Computed values

Crystal & Space group & Case & Method & Calculated band gap [eV] & measured \\
\hline
tetragonal FeIr$_{2}$Rh & I-4m2 & - & v2-sregTM & 0.00 & - \\
TaNb6WC4 & P3m1 & - & r2SCAN-L & 0.00 & - \\
tetragonal NaAuC$_{2}$ & P4/mmm & (001)-plane biaxial strain: +2%, cell clamped out of plane & DD-RSH-CAM & 3.11 & - \\
cubic CuSn$_{2}$ & Fm-3m & - & HSE12s & 0.00 & - \\
rhombohedral Hf$_{2}$NbMo$_{3}$ & R-3m & -1% equibiaxial strain in (0001) & r2SCAN+SOC & 0.00 & - \\
MnTiCl6 & R-3 & +2.25% shear strain between [11-20] and [0001] & HSE06 & 2.77 & - \\
orthorhombic CrRhNi$_{2}$ & F222 & -2.4% equibiaxial strain in (001) & r²SCAN & 0.00 & - \\
pyrite PdSe$_{2}$ & - & -1% uniaxial strain parallel to [010] & PBEsol+DMFT & 0.00 & unstrained PdSe2 (layered pentagonal, Pbca): band gap = 0.49 eV (300 K, photoconductor spectral response) \\